DFT results

zirconium tantalum silicide (ZrTa3Si4) in Pmmm by GGA-PBEsol => average volume per atom 16.0 Å3/atom
SnF2 (tin(II) fluoride) in P41212 by PET-OMat-S (machine-learned potential) => average volume per atom 19.4 Å3/atom [experimental value: SnF2 (P212121): volume = 18.11 Å³/atom (diffraction)]
Ge2SSe in Pmn21, (010)-plane biaxial strain: +3% by rev-vdW-DF2 => average volume per atom 23.3 Å3/atom
cesium hafnium sulfide (Cs2HfS3) in P21/m, -1.5% uniaxial deformation along [001] by SevenNet-l3i5 (machine-learned potential) => average volume per atom 30.2 Å3/atom
Ti-Ag-Al compound TiAg3Al8 in C222 by GGA-PBEsol => average volume per atom 17.5 Å3/atom
GeSi3 in P3m1, (0001)-plane biaxial strain: +2.4% by RPBE => average volume per atom 22.6 Å3/atom
Ga2AsSb in P3m1 by revPBE => average volume per atom 27.6 Å3/atom
PbCdSb4O12 in P-31m by GGA-PBEsol => average volume per atom 13.7 Å3/atom